Calculated properties

GFN1-xTB (tight binding) run on ordered Ge₀.₁₂₅Si₀.₈₇₅ [#25], at 2 GPa (remark: without LO-TO splitting) finished: highest phonon wavenumber at q = 0 (without LO–TO splitting) = 460 cm-1
PBE+D3(BJ) run on hcp Zn [P63/mmc], -1% uniaxial strain along [0001] finished: density of electronic states g(E) within roughly 0.2 eV on either side of the Fermi level = 0.181 states/eV per atom, mean Fermi velocity ⟨vF⟩ = 14.57 10⁵ m/s, E_strain = 0.757 meV atom⁻¹, uniaxial stress σ (positive in tension) = -1.282 GPa
GFN1-xTB (tight binding) run on Ti₃SiO₈ [#10], -1.2% (001) biaxial strain finished: electron effective mass m* = 1.53 m_0
DFT-PBEsol run on ordered Si₀.₂₅Ge₀.₇₅C [#215] finished: mean atomic volume = 11.5 Å^3/atom
DFT-PBEsol run on ScCuS2 [P3m1], -0.8% uniaxial strain along [0001] finished: calculated minimum vertical band gap = 1.486 eV; vs experiment: unstrained ScCuS2 (P3m1): smallest direct gap = 2.3 eV (optical absorption)
DFT-PBE run on K2NiF4-type Sr₂HfO₄ (remark: doubtful: it includes the strain energy of another functional's geometry) finished: formation energy per atom = -3.19 eV/atom
DFT-PBE run on barium zirconium niobium oxide (Ba₂ZrNbO₆) [#123] finished: lowest optical-branch frequency at the BZ center (negative for an imaginary mode) = 88.01 cm-1
MS2 run on Pt [Im-3m] finished: mean atomic volume = 15.1 Å^3/atom; vs experiment: Pt (Fm-3m): volume = 15.09 Å³/atom (diffraction)